formula & case & method & remark & highest phonon wavenumber at q = 0 (without LO–TO splitting) [cm^-1] & lab value \\
\hline
cubic GaN & pressure: 4 GPa & r2SCAN meta-GGA & without LO-TO splitting & 566 & GaN (F-43m) at ambient pressure: highest zone-centre phonon 552 cm⁻¹ \\